First-principles data

Ni2NaSbO6 (P312, No. 149) / r2SCAN+U / net magnetization: 0.00 μB/atom
NaCsSe (P213, No. 198) / PBE / volume per atom: 39.4 Å3/atom; vs measured: NaCsSe (P4/nmm): volume = 33.56 Å³/atom (diffraction)
double perovskite MnNiHo2O6 / r2SCAN+U / volume per atom: 10.7 Å3/atom
CaSr3O4 (R-3m, No. 166) / HSE06 / calculated lowest direct bandgap: 5.00 eV
GaLuO2 (P63mc, No. 186) / r²SCAN / ρ_calc: 7.13 g/cm3 / energy of cohesion: 5.63 eV per atom
Al2Ni2La (I4/mmm, No. 139) / r²SCAN / E_form: -0.47 eV per atom
Ru2ClF5 (C2, No. 5) / r2SCAN+rVV10 / maximum atomic magnetic moment μ_max: 0.67 μ_B / μ_0M_s: 0.22 T / energy gain of the FM state over the most stable alternative spin configuration: 2 meV per magnetic atom
SnAuCa (Imm2, No. 44) / r²SCAN / ρ_calc: 8.20 g/cm3 / formation energy with respect to competing phases: 6 meV atom⁻¹ / energy of cohesion: 3.72 eV per atom / density of states at the Fermi energy: 0.33 per eV per atom
Cs2PdBr6 (P-3m1) / HSEsol / net magnetization: 0.00 μB/atom
LaNaS2 (R3m, No. 160) / an optimally tuned hybrid (PBE-based) / tuned short-range exact-exchange admixture: 34.2 % / spread Ω of the Wannier function used in the optimal tuning: 2.41 Å²
Ac4Te5S (P21/m, No. 11) / r2SCAN+rVV10 / E_form: -1.98 eV per atom
MoN2 (P63/mmc, No. 194) / r²SCAN / net magnetization: 0.00 μB/atom
Nb6TlTe3S5 (P-6, No. 174) / r²SCAN / E_form: -0.95 eV per atom
Th2La2BaO8 (R-3m, No. 166) / r²SCAN / E_form: -3.77 eV per atom
BeSc4Si5 (P4/m, No. 83) / r²SCAN / shear modulus of elasticity: 61 GPa / Young's modulus (Y): 153 GPa
Zn2Li3NaO4 (C2, No. 5) / HSE06 / calculated lowest direct bandgap: 3.89 eV
TcN (Imm2, No. 44) / r²SCAN / bulk modulus K: 289 GPa
In2PdCa (Cmcm, No. 63) / r²SCAN / volume per atom: 22.7 Å3/atom
Ti8O (P-3m1, No. 164) / PBE / net magnetization: 0.00 μB/atom
Al7Mg5Sc8 (R-3m, No. 166) / PBE / net magnetization: 0.00 μB/atom
UIn2Ba3O9 (P-3m1, No. 164) / r²SCAN / volume per atom: 15.5 Å3/atom
CdCO3 (R32, No. 155) / an optimally tuned hybrid (PBE-based) / tuned short-range exact-exchange admixture: 31.2 % / spread Ω of the Wannier function used in the optimal tuning: 2.16 Å²
Co5BaSb3 (Cmcm, No. 63), treated as non-magnetic / r²SCAN / E_form: 0.02 eV per atom
Tl7NiOF (P-3m1, No. 164) / r²SCAN / ρ_calc: 10.46 g/cm3 / formation energy with respect to competing phases: 185 meV atom⁻¹ / energy of cohesion: 2.72 eV per atom / density of states at the Fermi energy: 0.37 per eV per atom